cubic NiAs2 by DFT-r2SCAN -> bulk modulus 127 GPa
AuGaAl (#166) by PET-MAD-S 1.6 (machine-learned potential) -> atomic volume 19 Å^3/atom
D023 ZrAl3 (I4/mmm) by PET-OMAD-S (machine-learned potential) -> E_f -0.5 eV per atom [observed: formation enthalpy -196 kJ/mol (Knudsen effusion)]
S (#152), selenium at a substitutional site, 1 in every 27 substituted by PBEsol+D3 -> calculated widest DOS gap near the Fermi level E_F 2.305 eV, calculated energy gap between occupied and unoccupied states 2.305 eV [observed: undoped S (Fddd): band gap 2.5 eV]
SnGe2Si21 (Cmm2) by PET-MAD-S 1.6 (machine-learned potential) -> bulk modulus 77 GPa
TlBi (#216), (110) surface, 12.4 Å thick by SevenNet-l3i5 (machine-learned potential) -> surface energy 0.2 J m⁻²
PtNiAl2 (I4/mmm), Ga substituting for Pt, 1 in 8 by r2SCAN+SOC -> N(E) within ~0.4 eV of E_F 0.343 states/eV per atom
AlInO3 (#161) by WC (remark: doubtful) -> orientationally averaged effective hole mass (harmonic average) 2.727 m₀
As2Se3 (#12), two-dimensional crystal, 2 layers thick by r2SCAN+D3(BJ) -> mean NN distance 2.477 Å, thickness between the outermost atoms 12.75 Å, average layer spacing d_avg 6.824 Å
zinc-blende GaP (#216) by DFT-PBEsol -> E_f -0.4 eV per atom [observed: formation enthalpy -24.4 kcal/mol (sphalerite, 298 K, dissociation pressure)]
InGaN2 (P3m1), neutral N interstitial, 36-atom cell by PBEsol+D3 -> total magnetization of the cell 1.074 μ_B, maximum local spin moment 0.200 μ_B
CuClBr (#8), two-dimensional crystal, 1 layer thick by PBE+D3(BJ) -> cleavage energy 0.3 J m⁻²
CdSnAs2 (#166), (11-20) surface, 8.0 Å thick by rSCAN -> calculated electronic band gap 0.0 eV [observed: bulk CdSnAs2 (chalcopyrite, I-42d): band gap 0.26 eV]
HfZrO4 (#59), (100) surface, 3.5 Å thick by HSE06@PBE -> VBM depth below vacuum 7.2 eV
GaAlAs2 (Pmn21), (100) surface, 6.1 Å film by DFT-PBE -> calculated electronic band gap 0.9 eV
CdInAlO4 (#160), neutral indium vacancy, 28-atom simulation cell by DFT-PBEsol -> mean radial shift ⟨Δr⟩ of the defect's first neighbours (negative if inward) 0.199 Å, maximum atomic displacement in the host lattice 0.268 Å